[r2SCAN+rVV10] Ti2Si2N5 in P-3m1: atomic volume = 10.0 Å³/atom
[DFT (r2SCAN)] Nb3TcH8 in Pm-3m, no. 221: atomic volume = 7.5 Å³/atom
[DFT (r2SCAN)] TiTc2Ge in Fm-3m, no. 225: atomic volume = 14.3 Å³/atom
[DFT (r2SCAN)] SrZnGaP2 in R-3m, no. 166: atomic volume = 21.5 Å³/atom
[DFT (r2SCAN)] LiCu3Ti5O6 in I4mm, no. 107: atomic volume = 10.0 Å³/atom
[vdW-DF3-opt2] ScTaSe2S2 in C2/m, no. 12: atomic volume = 22.1 Å³/atom
[r2SCAN+rVV10] BaPb2Sb2 in R-3m, no. 166: atomic volume = 36.3 Å³/atom
[r2SCAN+rVV10] RbPd2As2 in Pnma, no. 62: atomic volume = 24.3 Å³/atom
[DFT (r2SCAN)] KCuH2 in R-3m: atomic volume = 20.4 Å³/atom
[DFT (r2SCAN)] RaCaRh2H6 in Fm-3m, no. 225: atomic volume = 11.3 Å³/atom
[hybrid DFT (HSE06)] Rb2InSbO3 in R3m, no. 160: atomic volume = 24.0 Å³/atom
[DFT (r2SCAN)] CsCl-type LuCd: atomic volume = 24.2 Å³/atom
[DFT (r2SCAN)] Pb3SnSiSe7 in P63, no. 173: atomic volume = 27.8 Å³/atom
[rev-vdW-DF2] Sr2SnN in Cmcm, no. 63: atomic volume = 25.4 Å³/atom
[r2SCAN+rVV10] KAsF6 in R3m: atomic volume = 16.1 Å³/atom [measured: KAsF6 (R-3): volume = 14.17 Å³/atom (291 K, diffraction)]
[DFT (r2SCAN)] Ni2In-type Cu2In: atomic volume = 14.9 Å³/atom
[DFT (r2SCAN)] NiCu2Au in P4/mmm, no. 123: atomic volume = 12.7 Å³/atom
[r2SCAN+rVV10] YBiTa2O8 in P2: atomic volume = 12.7 Å³/atom
[rev-vdW-DF2] TlBiTe2 in R-3m: atomic volume = 35.2 Å³/atom
[DFT (r2SCAN)] PdIn2Sn2 in P4bm: atomic volume = 24.2 Å³/atom
[r2SCAN+rVV10] KF3 in I4/mcm, no. 140: atomic volume = 15.2 Å³/atom
[hybrid DFT (HSE06)] Na2TiTeO6 in R3, no. 146: atomic volume = 12.4 Å³/atom
[DFT (r2SCAN)] MgInCl3 in Pm-3m, no. 221: atomic volume = 24.6 Å³/atom
[DFT-PBE] ThRuP in P63/mmc, no. 194: atomic volume = 19.7 Å³/atom